Computed values

Crystal	Space group	Case	Functional	Remark	Calculated E_gap [eV]	observed
hexagonal boron nitride	-	-	HSE06@PBE	-	4.8	band gap 5.9 eV (h-BN, approximate)
MgLa2SnO6	R-3, #148	-	GW (G₀W₀@HSE06)	-	6.8	-
ordered K0.5Na0.5SrCl3	R3, #146	-	HSEsol	-	6.5	-
HP1-silicon(IV) sulfide	-	+3.6% shear, axes [010] and [100]	N12-SX	-	4.3	-
VZr2NbO8	Cmm2, #35	-	PBEsol	-	0.0	-
Ta3NbW2Ag2	Pmm2	at 3 GPa	PBEsol+DMFT	-	0.0	-
Sc3MoN4	P2/c	-	LDA	-	0.0	-
Sn6SSeTe4	P-3m1, #164	-	WC	-	0.0	-
NaCuIn2Se4	I-42m, #121	lattice fixed to that of AgCuIn2Se4	HSEsol	-	1.0	-
DyNiSb	P42/mmc	-	PBEsol	-	0.0	DyNiSb (F-43m): band gap 0.13 eV (quoted experiment)
C12H18Cd2Cl4N6Se2	P-1, #2	-	rVV10	-	2.5	-
C3H3N3S3	P-1, #2	at p = 1 GPa	LDA	-	1.7	-
Tl4CsH5	R-3m	-	HSE06	-	0.0	-
CuCdGaS3	Cm	P1 order with 57% unlike pairs	AM05	-	0.5	-
GaB2As3	P6_3mc, #186	(0001) plane strained biaxially by +0.5%	HSE06	-	0.7	-
Ca5Ga4Ge	P4/mmm	-	r²SCAN+rVV10	-	0.0	-
Pb3CdS4	P-43m, #215	-	GW (G₀W₀@HSE06)	-	1.6	-
pyrite-type GeN2	Pa-3, #205	(001) plane strained biaxially by -1%	QSGW	-	4.8	-
B-ditantalum pentoxide	C2/c, #15	under biaxial strain of +1.5% in the (001) plane, other dimensions fixed	TM	-	3.1	unstrained Ta2O5 (phase not stated): band gap 4.1 eV (approximate value)
NbHfPt2Se8	C2/m, #12	-	r²SCAN+SOC	-	0.0	-
CTe2 (carbon ditelluride)	P4_2/mnm, #136	-	r²SCAN0	-	2.3	-
La6SbBi5	C2/m, #12	uniaxial strain ∥ [100]: -0.75%	r2SCAN	-	0.0	-
ordered Si0.5Sn0.5	P3m1, #156	under biaxial strain of -2.25% in the (0001) plane, other dimensions fixed	B1WC	-	1.1	-
Ca3Cu2O5	Immm, #71	(010) plane strained biaxially by -1%	LDA	-	0.0	-
LiFeHfSnO6	R3, #146	-	r²SCAN+rVV10	not the ground state	1.8	-
LaCdPS	R-3m	+5.4% shear strain between [0001] and [1-100]	SOGGA	-	0.7	-
Zr4Ni5Au3Sn4	P-43m, #215	-	HSE06	-	0.0	-
Bi2GaSbTe6	P1, #1	-	HSE06	doubtful: the cells may differ in a second way, such as a distortion that only some of them made, so their differences needn't come from the stated change	0.8	-
C34H30N4S2	P-1	at 2 GPa	r²SCAN+D3(BJ)	-	0.0	-
Ti4IrNi3	R-3m, #166	(0001) plane strained biaxially by -1.6%	HSE03	-	0.0	-
Sc2MnCdC	P4/mmm	on the lattice of Sc2MnAuC	LDA	-	0.0	-
HfNi2Si2	I4/mmm, #139	uniaxial strain ∥ [100]: -1.5%	HSE06	-	0.0	-